First-principles data

Within r2SCAN, Hf₂FeCu [P4/mmm] is found to have an elastic tensor component C13 of 120.0 GPa, an elastic tensor component C33 of 224.8 GPa, an elastic tensor component C44 of 63.54 GPa, a Poisson's ratio from the Hill-averaged bulk and shear moduli of 0.319, an isotropic aggregate V_P of 4.450 km/s and an aggregate shear-wave velocity V_S of 2.294 km/s.
TiPtS₄ [P2/m] was studied in r2SCAN+D3(BJ), where its enthalpy of formation equals -0.97 eV/atom.
Y2MnPt3Si4 [P-4m2] was studied in SG4, where its theoretical bandgap energy equals 0.00 eV.
Sr3Al3Ge2TaO14 [P321] was studied in SCAN (remark: doubtful: it includes the strain energy of another functional's geometry), where its enthalpy of formation equals -3.05 eV/atom.
Cr3Fe5 [Cmmm] (+1% biaxial strain in the (001) plane) was studied in r2SCAN (remark: doubtful), where its total magnetic moment per atom equals 0.82 μB/atom.
Within TPSS, Hf₄InC₃ [P6₃/mmc] is found to have an enthalpy of formation of -0.99 eV/atom.
Within PBEsol, Zr3TiAs4 [P3m1] (at 7.5 GPa) is found to have a volume per atom of 18.1 Å3/atom.
Pu₃Pb [P4mm] was studied in PBEsol, where its total magnetic moment per atom equals 0.00 μB/atom.
A15 Nb₃Sn was studied in r2SCAN, where its a equals 5.304 Å, its mass per unit volume equals 8.845 g/cc, its average nearest-neighbour interatomic distance equals 2.730 Å, its shortest Sn nearest-neighbour distance equals 2.965 Å and its distance from tin to the furthest atom in its first coordination sphere equals 2.965 Å. In the lab, it shows a = 5.291 Å (cubic, single crystal, 293 K, X-ray diffraction) and a density of 8.92 g/cm³ (Cr3Si type, from X-ray cell, X-ray density).
Within SevenNet-l3i5 (machine-learned potential), RhNiCu₂Al₄ [Amm2] (remark: doubtful: it relaxed to a cell whose proportions differ from the given one's by over 8%) is found to have a volume per atom of 13.3 Å3/atom.
Mn₃GaVSe₈ [R3m] ((0001) in-plane biaxial strain of +0.5%) was studied in PBEsol (remark: doubtful), where its mean density of states in a window of roughly ±0.4 eV centred on E_F equals 0.481 states/eV per atom, its spin polarization near the Fermi level equals -24.59 %, its max. atomic spin moment m_s equals 2.251 μB, its E_strain equals 0.463 meV per atom and its avg. in-plane stress (+ = tension) equals 0.575 GPa.
Within PET-OMat-S (machine-learned potential), Nb₄Ru₂NiAl₉ [P4mm] is found to have an elastic tensor component C44 of 81.31 GPa, a Poisson's ratio from the Hill-averaged bulk and shear moduli of 0.322, an isotropic aggregate V_P of 6.149 km/s, an aggregate shear-wave velocity V_S of 3.154 km/s and a Debye temperature Θ_D from the average sound velocity of 422.0 K.
Within r2SCAN, V₅AlC₂ [Immm] is found to have an a of 3.057 Å, a unit-cell edge length b of 5.414 Å, a c of 11.05 Å, a mass per unit volume of 5.551 g/cc and an average nearest-neighbour interatomic distance of 2.167 Å.
RuCo₄NiPt₂ [R-3m] was studied in BEEF-vdW, where its total magnetic moment per atom equals 1.33 μB/atom.
Within optB88-vdW, Sr3Y4O9 [R3] (remark: doubtful: it includes the strain energy of another functional's geometry) is found to have an enthalpy of formation of -3.72 eV/atom.
AlCoF₆ [R-3] was studied in rMS-RPBEl (remark: doubtful: the average over energy may be far from the value at the Fermi level itself, and can even change the other way), where its mean density of states in a window of roughly ±0.2 eV centred on E_F equals 0.631 states/eV per atom.
Y₃ScGeBiS₂ [Pm] was studied in r2SCAN+SOC, where its volume per atom equals 24.0 Å3/atom.
Sc6C3N2 [R-3m] was studied in MACE-MPA-0 (machine-learned potential), where its G_VRH equals 44.85 GPa, its E_VRH equals 117.7 GPa, its elastic tensor component C11 equals 206.3 GPa, its elastic tensor component C12 equals 130.0 GPa, its elastic tensor component C13 equals 74.77 GPa and its elastic tensor component C33 equals 94.41 GPa.
Fe₂PdPtTe₈ [C2/m] was studied in MACE-MPA-0 (machine-learned potential), where its volume per atom equals 25.5 Å3/atom.
InSe [C2/m] (-1.5% biaxial strain in the (100) plane) was studied in r2SCANh (remark: doubtful: the k-points may have missed a band edge, or a crossing of bands), where its theoretical E_g (direct) equals 2.273 eV. In experiments on unstrained InSe (rhombohedral, R3m), the smallest direct gap is 1.35 eV.
Within r2SCAN, AlGaTeSSe [Pc] is found to have a conduction-band effective mass of 0.64 m_0.
Within SevenNet-0 (machine-learned potential), Cr₃N₂ [R-3c] is found to have a bulk modulus B of 240 GPa.
Within r2SCAN+SOC, Ru₄AgGa₅ [P4/mmm] is found to have a volume per atom of 14.1 Å3/atom.
Y₂C₃N₆ [C2/m] ((001) in-plane biaxial strain of +2.4%) was studied in HSE06, where its theoretical bandgap energy equals 3.67 eV.
Mn₇Ga₂O₆ [C2/m] was studied in r2SCAN, where its mass per unit volume equals 5.592 g/cc, its average nearest-neighbour interatomic distance equals 2.072 Å, its a equals 17.40 Å, its unit-cell edge length b equals 2.960 Å, its c equals 7.406 Å and its lattice parameter β (conventional cell) equals 105.1 °.
Within r2SCAN+D3(BJ), C14H14N4O6 [P-1] (remark: doubtful: two programs disagree under rVV10) is found to have an a of 3.637 Å. When it is measured, a = 3.671, b = 7.603, c = 12.478 Å (single crystal, 100 K, single-crystal X-ray diffraction, on the paper's own axes).
FeNiSn [F-43m] was studied in PBEsol, where its enthalpy of formation equals 0.05 eV/atom.
Within HSE06, LaY₄ [I4/m] is found to have a mean density of states in a window of roughly ±0.2 eV centred on E_F of 1.409 states/eV per atom, a G_VRH of 17.37 GPa, an E_VRH of 44.74 GPa, an energy per atom referenced to the R-3m structure of 7.91 meV per atom, a Poisson's ratio from the Hill-averaged bulk and shear moduli of 0.288 and an isotropic aggregate V_P of 3.502 km/s.
RuFe₃Al₄ [P4/mmm] was studied in PBEsol, where its enthalpy of formation equals -0.41 eV/atom.
Within PBEsol, Ag₂PdSn [P2₁/m] (strained +4.5% in shear between [010] and [100]) is found to have a theoretical bandgap energy of 0.00 eV.
Within LDA, SrCuSb [P4/nmm] (remark: doubtful: differences from other cells or methods may come from unequal k-meshes, smearings or other settings) is found to have an elastic tensor component C44 of 26.23 GPa.
Re3PtS4Te4 [R3m] was studied in MACE-MPA-0 (machine-learned potential), where its softest optical mode frequency at q = 0 (negative if unstable) equals 55.90 cm-1.